When Ra$_7$Ba$_{25}$O$_{32}$ (P$\bar{6}$m2, No. 187) is calculated with HSE06, the calculated smallest direct gap is 3.81 eV.
When LaNiSn$_2$ (Cmcm, No. 63) is calculated with r2SCAN, the shear elastic modulus is 39 GPa and the E is 101 GPa.
We ran r2SCAN on TaWSi4 (P4/mmm) and found that its average volume per atom is 13.9 A^3/atom.
When ScIrO$_4$ (P2$_1$/c, No. 14) is calculated with HSE06, the calculated E$_g$ is 1.20 eV.
We ran r2SCAN on the (01-12) surface of Mg6PtHf5I36 (P321) (remark: perhaps lowered by a distortion) and found that its E$_{surf}$ is 0.10 J m-2.
We ran r2SCAN+rVV10 on Zr$_8$C$_2$N (C2/m, No. 12) and found that its net magnetization is 0.00 μ_B/atom.
We ran G₀W₀@r2SCAN on rutile GeO$_2$ (start: r²SCAN) and found that its smallest direct energy gap from single-shot GW with r²SCAN orbitals and eigenvalues is 4.50 eV and its smallest vertical gap minus band gap by single-shot GW on r2SCAN orbitals is 0.00 eV. In the lab, it shows a band gap of 4.68 eV (rutile, 10 K, optical absorption).
When Sr16AuZr7O32 (P-1) is calculated with r2SCAN0, the calculated E$_g$ is 2.21 eV.
We ran HSE06 on Ti$_3$V$_2$O$_9$ (C2/c, No. 15) and found that its formation energy is -3.03 eV per atom.
We ran r2SCAN+rVV10 on Hg5Cd5Te2S8 (P21) and found that its crystal density is 6.41 g/cm^3, its decomposition energy (negative if stable) is 32 meV atom⁻¹ and its atomisation energy per atom is 2.47 eV per atom.
We ran r2SCAN on Pt$_3$Cu$_4$ (R$\bar{3}$m, No. 166) and found that its incompressibility is 209 GPa.
When Sc$_{15}$InHfSi$_{15}$O$_{56}$ (C2, No. 5) is calculated with r2SCAN, the formation energy is -3.31 eV per atom.
We ran PET-OMat, by classical dynamics at 300 K on Sc$_6$Ni$_{15}$Si$_7$ (R3m, No. 160) (temperature: 1000) and found that its linear thermal expansion coefficient at room temperature from molecular dynamics with a universal interatomic potential is 13.0 10⁻⁶/K.
We ran r2SCAN on Ta$_2$GaN (P6$_3$/mmc, No. 194) and found that its crystal density is 13.60 g/cm^3, its decomposition energy (negative if stable) is 131 meV atom⁻¹, its atomisation energy per atom is 6.56 eV per atom and its DOS(E$_F$) is 0.30 per eV per atom.
When Ni4GaGe (Pmn21) is calculated with r2SCAN, the formation energy is -0.30 eV per atom.
We ran r2SCAN+rVV10 on Li2AgAs (Cmcm) and found that its average volume per atom is 17.4 A^3/atom.
When the (110) surface of PbAs2O6 (C2/c) is calculated with the study of adsorption in HSE06+D4 (starting from r2SCAN's structures), the energy change on hydrogen adsorption using the HSE06 hybrid functional with Grimme's D4 dispersion is 0.54 eV.
When CaCoNiSi$_2$ (I$\bar{4}$m2, No. 119) is calculated with r2SCAN (remark: the magnetic order is undecided), the maximum on-site magnetic moment is 1.02 Bohr magnetons, the magnetic polarization J is 0.00 T, the magnitude of the spin polarization at the Fermi level is 0.00 % and the energy change from FM to the most stable non-FM ordering is -3 meV per magnetic atom.
When H$_\text{i}$ in GaAl$_3$Sb$_4$ (Pmn2$_1$, No. 31) is calculated with the study of a defect (r2SCAN+rVV10, against HSE06's band edges), the defect formation energy E$_f$ (E$_F$ at midgap, most favorable chemical potentials) is 1.60 eV.
We ran r2SCAN+rVV10 on the Nb$_4$Pt$_4$In$_3$Ga (112) surface (I$\bar{4}$2m, No. 121) (remark: may be polar) and found that its E$_{surf}$ is 2.05 J m-2.
When KTiO(OH)$_3$ (R3, No. 146) is calculated with HSE06, the calculated smallest direct gap is 6.41 eV, the crystal density is 2.04 g/cm^3 and the decomposition energy (negative if stable) is 51 meV atom⁻¹.
When Ta$_3$NbC (C2/m, No. 12) is calculated with r2SCAN, the formation energy is -0.33 eV per atom.
When Ag31N16S8O16I (P1) is calculated with r2SCANh, the calculated E$_g$^SOC is 1.79 eV, the crystal density is 6.38 g/cm^3 and the decomposition energy (negative if stable) is 423 meV atom⁻¹.
We ran r2SCAN on TaMnSb (P4/nmm, No. 129) and found that its incompressibility is 98 GPa.
When Li$_2$Cu$_{12}$Ni$_2$Te$_{15}$ (Pm, No. 6) is calculated with PBEsol, the crystal density is 6.88 g/cm^3, the decomposition energy (negative if stable) is 113 meV atom⁻¹ and the DOS(E$_F$) is 0.58 per eV per atom.
We ran r2SCAN on Mn$_2$IrB$_2$ (Cmmm, No. 65) and found that its shear elastic modulus is 163 GPa and its E is 395 GPa.
We ran HSE06 on VO$_2$(IO$_3$) (P2, No. 3) and found that its calculated E$_g$ is 2.23 eV.
When YCu$_8$ (Immm, No. 71) is calculated with r2SCAN, the net magnetization is 0.00 μ_B/atom.
When the BaLaCuS$_3$ (301) surface (Pnma, No. 62) is calculated with r2SCAN, the E$_{surf}$ is 0.59 J m-2.
We ran r2SCAN on CsNaCa$_2$Re$_2$O$_{10}$ (P4/nmm, No. 129) and found that its crystal density is 4.46 g/cm^3 and its atomisation energy per atom is 5.42 eV per atom.
We ran r2SCAN+U on Sc$_{11}$W$_5$O$_{32}$ (P2, No. 3) and found that its formation energy is -3.19 eV per atom.
When Ag$_3$V$_4$S$_8$ (Cm, No. 8) is calculated with r2SCAN, the calculated E$_g$ is 0.16 eV.